First-principles data

Task: estimate the r²SCAN result for Au2 Li7 N3 [R-3m, no. 166].
Answer: volume 11.7 Å³/atom

Task: estimate the DFT-LDA result for a freestanding sheet of Cl1 Sc1 Te1 (uniaxially strained in-plane by +3.6%, normal to a shortest lattice vector).
Answer: lowest optical phonon at the zone centre (negative if imaginary) 26.14 cm⁻¹

Q: What does r²SCAN give for K2NaAlF6 [Fm-3m] (-1% biaxial strain in the (111) plane)?
A: The static dielectric constant is 5.9.

Q: What does EAM (force field) give for Ta1 W1 [Cmme, no. 67] ((100) in-plane biaxial strain of -1%)?
A: The energy relative to the unstrained cell is 3.819 meV/atom and the mean in-plane stress, positive in tension is -3.628 GPa.

Q: What does SevenNet-l3i5 (machine-learned potential) give for Al4 Cu1 Ir1 Ru2 [Pmmm, no. 47] (+2.25% biaxial strain parallel to (100), zero out-of-plane strain)?
A: The energy relative to the unstrained cell is 16.16 meV/atom and the mean in-plane stress, positive in tension is 8.005 GPa.

Q: What does optB86b-vdW give for HfTi2ZrSi4 [Pmmm] (on the lattice of HfTi2VSi4)?
A: The density of states within about 0.2 eV of the Fermi level is 0.509 states/eV per atom.

Task: estimate the GGA-PBEsol result for wurtzite InAs [P63mc, no. 186] (remark: doubtful).
Answer: elastic constant C44 20.63 GPa, Poisson's ratio (Hill average) 0.310, Vickers hardness (empirical estimate) 3.638 GPa, longitudinal speed of sound in a polycrystal 3.961 km/s, transverse speed of sound in a polycrystal 2.079 km/s and elastic Debye temperature 227.2 K
Experiment gives InAs (F-43m) a Poisson's ratio of 0.282 (isotropic average of measured elastic constants), a longitudinal speed of sound of 4.2 km/s, a transverse speed of sound of 2.35 km/s and a Debye temperature of 249 K (bulk value). Experiment gives InAs (zincblende, F-43m) a Knoop hardness of 374 kgf/mm² (300 K).

Task: estimate the DFT-LDA result for Al1 La2 Lu1 O6 [R-3, no. 148] (remark: doubtful).
Answer: electron effective mass 2.70 m_e

Q: What does GGA-PBE give for hexagonal CdTe?
A: The volume is 36.5 Å³/atom.
As measured, CdTe (F-43m) has a volume of 34.01 Å³/atom (diffraction).

Task: estimate the GGA-PBEsol result for N4 Nb1 Ti1 Zr2 [Cmmm, no. 65] (in the unit cell of HfZr2NbN4).
Answer: mean distance to the nearest neighbour 2.227 Å and mean distance from the Ti site to its 6 nearest neighbours 2.210 Å

Task: estimate the GGA-PBEsol result for CaZn2P2 [P-3m1] (-2% uniaxial strain along [0001]).
Answer: mean transverse strain 0.377 %

Q: What does GGA-PBE give for Co2WMoO8 [P2]?
A: The formation energy is -1.63 eV/atom.

Q: What does DFT-LDA give for Si1 Ti1 [Cmmm, no. 65] (shear strain of +1.12% between the [010] and [001] directions)?
A: The calculated band gap is 0.00 eV.
When unstrained Si1 Ti1 (Pnma) is measured, the band gap is 0 eV (metallic, no gap).

Task: estimate the GGA-PBE result for cubic Na3SbSe4.
Answer: calculated smallest direct gap 0.978 eV

Q: What does PBE+D3(BJ) give for Re4 S3 Se3 Te2 [Pm, no. 6]?
A: The mean distance from the Re site to its 6 nearest neighbours is 2.540 Å.

Q: What does GW (G0W0 from PBE) give for Lu1 O3 Y1 [P3m1, no. 156] ((0001) in-plane biaxial strain of -1%) (remark: doubtful: the result may have an error that comes from the set-up or the analysis)?
A: The calculated smallest direct gap is 4.349 eV.

Q: What does r²SCAN give for Cd2Zn4S3Te3 [Cm] (+3% biaxial strain in the (001) plane)?
A: The volume is 26.4 Å³/atom.

Q: What does EAM (force field) give for Co6 Mo1 Ta1 [P-6m2, no. 187]?
A: The volume is 12.1 Å³/atom.

Q: What does SCAN give for Mo1 Nb1 O6 V2 [R3, no. 146] (remark: doubtful)?
A: The magnetic moment is 0.30 μB/atom.

Q: What does EAM (force field) give for Co2 Fe3 [C2/m, no. 12] ((010) in-plane biaxial strain of -1%)?
A: The volume is 11.4 Å³/atom.

Q: What does r²SCAN give for rocksalt LiCl [Fm-3m, no. 225] ((110) in-plane biaxial strain of +1.5%) (remark: without LO-TO splitting)?
A: The highest zone-center phonon is 187 cm-1.
Measurements on LiCl (Fm-3m) find a highest zone-centre phonon of 201 cm⁻¹ (film, far-infrared transmission).

Q: What does DFT-LDA give for Mn1 P1 S3 [C2/m, no. 12] (-1.5% uniaxial deformation along [010])?
A: The largest spin moment on one atom is 4.511 μB.
In the lab, unstrained Mn1 P1 S3 (monoclinic layered, antiferromagnetic, C2/m) shows an ordered moment of 4.43 μB (for Mn, neutron powder diffraction).

Task: estimate the SevenNet-l3i5 (machine-learned potential) result for lacunar spinel Mo4AlS8 [F-43m, no. 216] (under 1.5 GPa pressure).
Answer: volume 17.9 Å³/atom
Experiment gives Mo4AlS8 (F-43m) at ambient pressure a volume of 17.65 Å³/atom (diffraction).

Q: What does r²SCAN give for Ge1 Ni2 Si1 [Pmc21, no. 26]?
A: The density of states at the Fermi level is 0.279 states/eV per atom.

Task: estimate the MACE-MPA-0 (machine-learned potential) result for ZrNbN2 [P4/mmm] (+2.4% biaxial strain in the (001) plane).
Answer: volume 12.0 Å³/atom

Task: estimate the GGA-PBEsol result for Br1 Ca1 H1 [P63/mmc, no. 194] (in the unit cell of CaHI).
Answer: calculated band gap 3.08 eV

Task: estimate the DFT-LDA result for Br2 Pb1 [Cmce, no. 64] ((001) in-plane biaxial strain of +1%).
Answer: energy relative to the unstrained cell 0.660 meV/atom and mean in-plane stress, positive in tension 0.317 GPa

Q: What does GGA-PBE give for Al2 Ga1 P3 [Imm2, no. 44] (remark: without LO-TO splitting)?
A: The highest zone-center phonon is 431 cm-1.

Q: What does r²SCAN give for Sc4In3GaN8 [Pm]?
A: The electron effective mass is 0.26 m_e.

Task: estimate the rigid-ion Morse (force field) result for Mg1 O8 Zn7 [C2/m, no. 12] ((001) in-plane biaxial strain of +1%).
Answer: volume 9.2 Å³/atom

Task: estimate the SevenNet-0 (machine-learned potential) result for C1 Nb1 Ta1 [R3m, no. 160].
Answer: volume 14.2 Å³/atom

Task: estimate the GGA-PBE result for Ge1 Mo3 Si5 [Cm, no. 8].
Answer: volume 13.8 Å³/atom